Within r2SCAN-L, ZrPt8 [I4/mmm] is found to have a volume of 16 Å³/atom.
Within PET-OMAD-S (machine-learned potential), rhombohedral barium metatitanate (at p = 15 GPa) (remark: without LO-TO splitting) is found to have a highest zone-center phonon of 513 cm-1. When BaTiO3 (R3m) at ambient pressure is measured, the highest zone-centre phonon is 522 cm⁻¹ (single crystal, Raman scattering).
Ta2Si3Ge5 [R3m] was studied in r2SCAN meta-GGA, where its density of states within about 0.2 eV of the Fermi level equals 0.509 states/eV per atom.
Within optPBE-vdW, β-HgS [F-43m] (+3% biaxial strain in the (001) plane) is found to have an energy relative to the unstrained cell of 4.548 meV/atom and a mean in-plane stress, positive in tension of 0.899 GPa.